First-principles data

We ran DFT-PBEsol on CoV (space group P4/mmm) and found that its V/N is 11 Å^3/atom.
When Ti2Ge5C7 (space group R3m) (-1.2% biaxial strain in the (0001) plane) is calculated with DFT-PBEsol, the V/N is 12 Å^3/atom.
We ran MACE-MPA-0 (machine-learned potential) on Dy$_2$O$_2$Se (space group #164) and found that its V/N is 18 Å^3/atom.
When V$_5$Mo intermetallic (space group #164) ((0001) biaxial strain, ε = +2.4%) is calculated with HISS (remark: doubtful: it relaxed to a cell whose proportions differ from the given one's by over 8%), the V/N is 14 Å^3/atom.
When Mg$_2$CuInS$_4$ (magnesium copper indium sulfide) (space group #121) is calculated with vdW-DF, the V/N is 24 Å^3/atom.
When ordered Sc$_{0.875}$In$_{0.125}$N (space group #123) is calculated with SG4, the V/N is 11 Å^3/atom.
We ran PET-OMAD-S (machine-learned potential) on Ga$_5$PBi$_2$Sb$_2$ (space group #160) and found that its V/N is 28 Å^3/atom.
We ran AM05 on Sn$_2$Bi$_2$Te$_2$S$_3$ (space group #8) and found that its V/N is 30 Å^3/atom.
We ran DFT-r2SCAN on CsIrSe$_2$ (cesium iridium selenide) (space group #164) and found that its V/N is 26 Å^3/atom.
We ran DFT-r2SCAN on ZrV5C6 (space group P4/mmm) and found that its V/N is 10 Å^3/atom.
When strontium orthovanadate (space group #166) ((0001) biaxial strain, ε = -2.4%) is calculated with DFT-PBEsol, the V/N is 13 Å^3/atom. Experimentally, unstrained Sr3V2O8 (R-3m) has a volume of 14.10 Å³/atom (diffraction).
We ran DFT-r2SCAN on NaBiHf$_2$O$_6$ (sodium bismuth hafnium oxide) (space group #146) and found that its V/N is 13 Å^3/atom.
When Ca$_2$Cu$_3$ intermetallic (space group #164) is calculated with HISS, the V/N is 25 Å^3/atom.
When Ti2Co3Al (space group R-3m) is calculated with DFT-PBEsol, the V/N is 12 Å^3/atom.
When CdZn3Te4 (space group P-4m2) is calculated with SevenNet-0 (machine-learned potential), the V/N is 31 Å^3/atom.
We ran DFT-PBEsol on ordered Cd$_{0.5}$Zn$_{0.5}$O (space group #122) and found that its V/N is 14 Å^3/atom.
We ran r2SCAN+SOC on MgMo2Pt3 (space group P4/mmm) and found that its V/N is 15 Å^3/atom.
We ran DFT-r2SCAN on YAg$_2$GaS$_4$ (yttrium silver gallium sulfide) (space group #82) and found that its V/N is 24 Å^3/atom.
When ordered Cd$_{0.25}$Zn$_{0.75}$Se (space group #115) ((110) biaxial strain, ε = +0.75%) is calculated with PBEsol+U, the V/N is 24 Å^3/atom.
When ordered Mg$_{0.5}$Cd$_{0.5}$HfO$_3$ (space group #38) is calculated with r2SCAN+D3(BJ), the V/N is 12 Å^3/atom.
When sodium digermanate (space group #12) is calculated with DFT-r2SCAN, the V/N is 13 Å^3/atom.
We ran DFT-r2SCAN on Sc3Hf2ZrNi6 (space group C2/m) and found that its V/N is 16 Å^3/atom.
When ordered NaBeAs$_{0.25}$P$_{0.75}$ (space group #44) is calculated with PET-MAD-S 1.6 (machine-learned potential), the V/N is 17 Å^3/atom.
We ran MACE-MPA-0+D3(BJ) (machine-learned potential) on ZrSe$_2$Br$_2$ (space group #12) ((001) biaxial strain, ε = -1.2%) and found that its V/N is 27 Å^3/atom.
We ran HSE06+D3(BJ) on ZrSnS$_2$Se$_2$ (space group #6) (at 6 gigapascals) and found that its V/N is 21 Å^3/atom.
When K3Ta2BiO9 (space group P-3m1) (+2.25% biaxial strain in the (0001) plane) is calculated with MACE-MPA-0 (machine-learned potential), the V/N is 14 Å^3/atom.
When germanium disulfide (space group #137) is calculated with DFT (LDA), the V/N is 21 Å^3/atom. In experiments on GeS2 (I-42d), the volume is 22.88 Å³/atom (diffraction).
We ran SCAN+rVV10 on Al$_6$PAs$_2$Sb$_3$ (space group #156) ((0001) biaxial strain, ε = -1.5%) and found that its V/N is 25 Å^3/atom.
We ran PET-MAD-S 1.6 (machine-learned potential) on Hg4SSe3 (space group R3m) and found that its V/N is 29 Å^3/atom.
When ZnHgSe2 (space group Cm) (+2% uniaxial strain along [001]) is calculated with Stillinger-Weber (force field), the V/N is 25 Å^3/atom.
We ran DFT-HSE06 on zinc-blende Si$_{0.5}$Ge$_{0.5}$ ((110) biaxial strain, ε = +1.2%) and found that its V/N is 22 Å^3/atom.
When BeZnSnPbSb4 (space group I-4) is calculated with HISS, the V/N is 30 Å^3/atom.